First-principles data

| crystal | space group | case | observed | theory | result |
|---|---|---|---|---|---|
| tetragonal F4H2O2Sr3 | I4/mmm, No. 139 | - | - | r²SCAN+rVV10 | net spin moment 0.00 μB per atom |
| LiAgCo2O4 | P63/mmc | - | - | r²SCAN+U | net spin moment 0.00 μB per atom |
| CaPd5As3 | Cmcm | no spin | - | r²SCAN+rVV10 | mass density 8.20 g/cm^3; E_coh 4.31 eV atom⁻¹; electronic DOS g(EF) 0.367 per eV per atom |
| tetragonal GeScY | P4/nmm, No. 129 | - | - | PBE | mass density 4.90 g/cm^3; energy above the convex hull of competing phases 16 meV/atom; E_coh 4.75 eV atom⁻¹; electronic DOS g(EF) 0.94 per eV per atom |
| triclinic F2H6OSi | P1, No. 1 | - | - | r²SCAN+D4 | mean atomic volume 10.4 Å^3/atom |
| monoclinic Rh4Si7Y4 | Cm, No. 8 | - | - | r2SCAN | mean atomic volume 18.0 Å^3/atom |
| Sb2O3 | P63 | - | Sb2O3 (phase not stated): formation enthalpy = -166 kcal/mol (298 K) | PBE | ΔEf -1.26 eV atom⁻¹ |
| hexagonal K2O4S | P63mc, No. 186 | - | K2O4S (Pnma): volume = 15.22 Å³/atom (100 K, diffraction) | HSE06 | mean atomic volume 17.6 Å^3/atom |
| Na2FeCuAs2 | Ibam | - | - | r²SCAN+rVV10 | max. atomic moment 3.06 Bohr magnetons; μ_0M_s 0.00 T; abs((N_↑ − N_↓)/(N_↑ + N_↓)) at EF 0.0 %; lowest energy among non-FM spin configurations, referenced to FM -208 meV per magnetic atom |
| tetragonal Au2In3Mg3 | P4/mmm, No. 123 | - | - | PBE | ΔEf -0.33 eV atom⁻¹ |
| orthorhombic MnNaP | Pnma, No. 62 | - | MnNaP (Cu2Sb type, P4/nmm): density = 3.13 g/cm³ (measured density) | r2SCAN | mass density 3.37 g/cm^3; energy above the convex hull of competing phases 80 meV/atom; E_coh 3.20 eV atom⁻¹ |
| cubic Au5U | F-43m, No. 216 | - | - | r2SCAN | mass density 16.95 g/cm^3; energy above the convex hull of competing phases 31 meV/atom; E_coh 4.04 eV atom⁻¹; electronic DOS g(EF) 0.41 per eV per atom |
| triclinic Ga4Li15 | P-1, No. 2 | - | - | PBE | mean atomic volume 16.5 Å^3/atom |
| tetragonal F2Zn | I-42d, No. 122 | - | F2Zn (P42/mnm): cohesive energy = 244.8 kcal/mol, or 3.539 eV per atom; F2Zn (tetragonal, P42/mnm): density = 4.9 g/cm³ | r2SCAN | mass density 2.44 g/cm^3; E_coh 3.47 eV atom⁻¹ |
| Li3Ti3As4 | P-3m1 | - | - | r2SCAN | mass density 4.85 g/cm^3; energy above the convex hull of competing phases 116 meV/atom; E_coh 3.87 eV atom⁻¹; electronic DOS g(EF) 0.30 per eV per atom |
| SbPO2F4 | C2 | - | - | r²SCAN+D4 | energy above the convex hull of competing phases -14 meV/atom |
| orthorhombic BrMgNZn | Pnma, No. 62 | - | - | HSE06 | computed smallest direct gap 3.85 eV |
| GdRh2 | Fd-3m | - | saturation moment per atom = 2.343 μB (magnetisation in fields up to 50 kOe) | r2SCAN | max. atomic moment 7.13 Bohr magnetons; μ_0M_s 1.54 T; abs((N_↑ − N_↓)/(N_↑ + N_↓)) at EF 5 %; lowest energy among non-FM spin configurations, referenced to FM 17 meV per magnetic atom |
| tetragonal ClLuS | P42/mmc, No. 131 | - | - | HSE06 | computed smallest direct gap 3.29 eV |
| tetragonal F5RbTl4 | I4/m, No. 87 | - | - | HSEsol | computed smallest direct gap 3.61 eV; mass density 7.75 g/cm^3; energy above the convex hull of competing phases 55 meV/atom |
| HfIrAs | P63mc | - | - | r2SCAN | ΔEf -0.80 eV atom⁻¹ |
| K2MnTe2 | Ibam | - | volume = 36.25 Å³/atom (diffraction) | r2SCAN | mean atomic volume 36.4 Å^3/atom |
| tetragonal As2Mn2Na3Sb2 | P4mm, No. 99 | - | - | PBE | net spin moment 0.00 μB per atom |
| rhombohedral AgF3Mn | R-3c, No. 167 | - | - | r²SCAN+U | mass density 5.40 g/cm^3; energy above the convex hull of competing phases 25 meV/atom |